Computed values

When MgCu2SiS4 [Pmn21] is calculated with HSE06, the volume is 18.9 Å³ per atom. Experimentally, it has a volume of 18.83 Å³/atom (293 K, diffraction). We ran HSE06 on orthorhombic N6SSb4 [#58] and found that its calculated smallest direct gap is 1.770 eV, its shear modulus (Hill average) is 20.46 GPa, its Young's modulus (Hill average) is 53.18 GPa, its Poisson's ratio (Hill average) is 0.299, its longitudinal speed of sound in a polycrystal is 4.129 km/s and its transverse speed of sound in a polycrystal is 2.209 km/s. When CrFeIr2 [Pmmm] is calculated with PBEsol+SOC (remark: doubtful), the net moment is 0.48 μB per atom. We ran r2SCAN on Sr2Pd3AgBi4 [P-4m2] and found that its volume is 26.2 Å³ per atom. When Ba2Cu2Cd2Te5 [P1] (at 1 GPa) is calculated with HSE06, the lattice constant a is 7.795 Å, the lattice constant b is 9.163 Å, the lattice constant c is 10.96 Å, the density is 6.113 g/cm³, the mean distance to the nearest neighbour is 2.803 Å and the shortest distance from Cd to its first shell of neighbours is 2.763 Å. When trigonal AlO3Si [#162] is calculated with r²SCAN0, the calculated band gap is 7.92 eV. When tetragonal dititanium oxide [#136] is calculated with r2SCAN, the density of states within about 0.2 eV of the Fermi level is 0.598 states/eV per atom. When tetragonal tristrontium aluminate [#139] (+2.4% biaxial strain in the (100) plane) is calculated with PBEsol+D3(BJ), the mean electron mass is 0.52 electron masses. When antiperovskite Cr3NSn is calculated with SevenNet-l3i5 (machine-learned potential), the energy of formation is -0.18 eV per atom. We ran HSE06 on rhombohedral Al3O6Sc [#148] and found that its calculated smallest direct gap is 6.254 eV. When orthorhombic AgAl2LiSe8Sn2 [#44] (+1% uniaxial strain along [001]) is calculated with PBEsol, the calculated smallest direct gap is 0.220 eV. We ran r2SCAN on monoclinic AuCaGeNaS4 [#5] (-4.5% biaxial strain in the (010) plane) and found that its mean electron mass is 0.51 electron masses.